DFT results

Crystal & Symmetry & Case & Method & Remark & Result & measured \\
\hline
Pd12Zr2GeSi3 & P-6, #174 & - & PET-OMAD-S (machine-learned potential) & doubtful: the cell and its end members may not have kept one structure & E_mix (ref. Pd4GeSi and Pd4ZrSi, both P-6) -11.45 meV per atom & - \\
CuPt-ordered InAlP2 & R3m & (11-20) surface, 4.0 Å film & PBE+D3(BJ) & doubtful: it includes the strain energy of another functional's geometry & surface energy σ 0.8 J m⁻² & - \\
Ta2WRu & P4/mmm, #123 & molybdenum-for-tantalum substitution, 1 of 16 replaced & DFT-PBEsol & - & substitution energy 0.9 eV & - \\
(11-20)-oriented Cd3Se2Te surface & P3m1, #156 & thickness t = 6.6 Å & DFT-PBEsol & - & average nearest-neighbour interatomic distance 2.625 angstrom; separation of the film's two opposite outermost atomic planes 5.071 angstrom; minimum nearest-neighbour distance 2.575 angstrom & - \\
(100)-oriented Ti2SiGe3 surface & C2, #5 & thickness t = 4.3 Å & rev-vdW-DF2 & - & work function φ 4.7 eV & - \\
In2Ga2AlAs5 & Cm, #8 & neutral aluminum on the indium site (site 2 of 2), 30-atom simulation cell & PBE0 & - & calculated widest DOS gap near the Fermi level EF 1.281 eV; calculated E_gap (HOMO-LUMO) 1.281 eV & - \\
WMoSe3Te & P3m1 & neutral Se-on-W antisite (next to 6 Se), 36-atom cell & SCAN & doubtful & M_tot per cell 0.122 μ_B; maximum local spin moment 0.060 μ_B & - \\
In2GaAlSb4 & Pmm2, #25 & - & DFT (LDA) & - & cell volume per atom 31 A^3/atom & - \\
(100)-oriented monoclinic cobalt monogermanide surface & C2/m, #12 & thickness t = 17.1 Å & DFT-r2SCAN & - & D(E) averaged from about 0.2 eV below to about 0.2 eV above EF 0.591 states/eV per atom & - \\
(001)-oriented B1 aluminium nitride surface & - & thickness t = 8.1 Å & PBE0@PBE & - & electron affinity χ 0.9 eV & AlN (phase not stated): electron affinity 1.9 eV (clean surface, approximate) \\
LuYIr6B2C2 & P-6m2, #187 & - & SevenNet-l3i5 (machine-learned potential) & - & E_f -0.3 eV per atom & - \\
(110)-oriented face-centered cubic nickel surface & - & thickness t = 7.3 Å & EAM (force field) & - & surface energy σ 1.7 J m⁻² & Ni (Fm-3m): mean surface energy 2.28 J/m² \\
fluorite-type PtAl2 & Fm-3m & - & DFT-PBEsol & - & cell volume per atom 17 A^3/atom & volume 17.20 Å³/atom (diffraction) \\
(100)-oriented SnGeO4 surface & Cmmm, #65 & thickness t = 6.5 Å & HSE06@PBE & - & electron affinity χ 6.9 eV & - \\
(010)-oriented CrNb2CN2 surface & Imm2, #44 & thickness t = 4.3 Å & DFT (LDA) & - & D(E) averaged from about 0.2 eV below to about 0.2 eV above EF 0.598 states/eV per atom; DOS spin polarization near EF -4.79 %; maximum local spin moment 2.300 μ_B & - \\
Hf3Ta3BC5 & P1, #1 & oxygen-for-carbon substitution (site 1 of 5), 1 of 15 replaced & DFT-PBEsol & doubtful & substitution energy -2.8 eV & - \\
FeCoNi & I4mm, #107 & - & DFT (LDA) & - & D(E) averaged from about 0.2 eV below to about 0.2 eV above EF 1.180 states/eV per atom; mean magnitude of the group velocity on the Fermi surface 2.586 10⁵ m/s; DOS spin polarization near EF -62.21 %; maximum local spin moment 2.474 μ_B & - \\
(100)-oriented rutile germanium(IV) oxide surface & P4_2/mnm, #136 & thickness t = 4.4 Å & DFT (LDA) & - & average nearest-neighbour interatomic distance 1.818 angstrom; separation of the film's two opposite outermost atomic planes 4.070 angstrom; minimum nearest-neighbour distance 1.815 angstrom & - \\
WMoTe4 & Cm, #8 & 2D form, 2L & revTPSS & doubtful & E_vac − E_VBM 4.8 eV & - \\
(11-20)-oriented CdMnSSe surface & R3m, #160 & thickness t = 7.6 Å & DFT (LDA) & not the ground state & total magnetic moment per atom 1.2 μ_B/atom & - \\
Cd2STe & P3m1, #156 & -0.75% biaxial strain in the (0001) plane, indexed on the ordered cell & DFT-PBEsol & - & unit-cell edge length a 4.305 angstrom; c-axis lattice parameter 7.224 angstrom & - \\
BaSrSi12 & Amm2, #38 & - & DFT-PBE & doubtful: it includes the strain energy of another functional's geometry & E_mix (ref. SrSi6 and BaSi6, both Cmcm) 0.574 meV per atom & - \\
SnHfNb2S8 & P3m1, #156 & neutral sulfur vacancy (site 2 of 8), 48-atom simulation cell & DFT (LDA) & - & D(E) averaged from about 0.4 eV below to about 0.4 eV above EF 0.430 states/eV per atom & - \\
anhydrite II (anhydrous calcium sulfate) & - & (001) face, thickness t = 3.5 Å & DFT-PBEsol & - & E_vac − E_VBM 6.9 eV & - \\
(110)-oriented gallium(III) antimonide-I surface & - & thickness t = 10.8 Å & LAK & doubtful: it includes the strain energy of another functional's geometry & surface energy σ 0.6 J m⁻² & - \\
SnSi3 & C2/m & - & DFT-r2SCAN & - & smallest separation between two non-hydrogen atoms 2.349 angstrom & - \\
(010)-oriented PtPdMg2 surface & C2/m, #12 & thickness t = 7.5 Å & DFT-PBE & - & average nearest-neighbour interatomic distance 2.666 angstrom; separation of the film's two opposite outermost atomic planes 6.371 angstrom; minimum nearest-neighbour distance 2.577 angstrom & - \\
Sn2S3Se & Pmc2_1, #26 & 2D form, 1-layer-thick film & PET-MAD-S 1.6+D3(BJ) (machine-learned potential) & - & E_f -0.5 eV per atom & - \\
Pt4SeS7 & P3m1 & sheet, 1 layer & DFT-PBE & doubtful & electron affinity χ 4.6 eV & - \\
La3YO6 & P3m1 & N substituting for O (site 4 of 6), 1 in 18 & DFT-PBEsol & - & calculated widest DOS gap near the Fermi level EF 2.825 eV; calculated E_gap (HOMO-LUMO) 0.453 eV & - \\
ditantalum pentoxide & Cmmm, #65 & - & CHGNet 0.3.0 (machine-learned potential) & - & cell volume per atom 14 A^3/atom & Ta2O5 (Pmmm): volume 12.73 Å³/atom (diffraction) \\
InGaN2 & Pmn21 & (100) surface, 6.8 Å film & PBE+D3(BJ) & - & E_vac − E_VBM 5.5 eV & - \\